First-principles data

ordered Cd0.25Zn0.75Te (space group No. 6), substitutional aluminum on the zinc site (site 3 of 3), 16.7% Al substitution by r2SCAN meta-GGA => length of lattice vector a 7.126 Å, unit-cell edge length b 4.400 Å, c lattice constant 7.828 Å, average distance from the dopant site to its 4 nearest neighbors 2.708 Å, atomic volume change ΔΩ/Ω0 1.684 %
CSi3 (space group No. 160), (11-20) slab, 8.2 Å slab by PET-OMat-S (machine-learned potential) => surface energy 0.85 J m⁻²
MgAl2 (space group No. 63) by DFT (PBEsol) => mean density of states in a window of roughly ±0.4 eV centred on EF 0.411 states/eV per atom
Ga2Al2Se5S (space group No. 8) by DFT (PBE) (remark: doubtful) => hole conductivity effective mass (directional harmonic mean) 0.972 mₑ
In3GaN4 (space group Pm), Cd substituting for Ga, 1 in 4 by PET-OMat-S (machine-learned potential) => energy of substitution 2.25 eV
Au, (111) film, about 12 Å thick, with Pt for the outermost Au by DFT (PBEsol) => vacuum work function 5.95 eV
TiSiC2 (space group P3m1), (11-20) surface, 9.7 Å film by r2SCAN meta-GGA => electron affinity (EA) 3.21 eV
ordered TaSe1.5S0.5, nanosheet by PET-OMat-S (machine-learned potential) => E_form -0.88 eV per atom
LaAlO3 (space group No. 140) by PET-OMat-S (machine-learned potential) => volume per atom 11.1 Å^3/atom; vs measured: LaAlO3 (Pm-3m): volume = 11.11 Å³/atom (diffraction)
Mo4O2Se3Te3 (space group No. 6) by rev-vdW-DF2 => E_form -0.65 eV per atom
BN (space group Fmm2), sheet, 1 layer by HSE06 hybrid DFT => valence band maximum below the vacuum level 6.64 eV
KCoNiIn9 (space group No. 187) by DFT (PBEsol) => volume per atom 23.0 Å^3/atom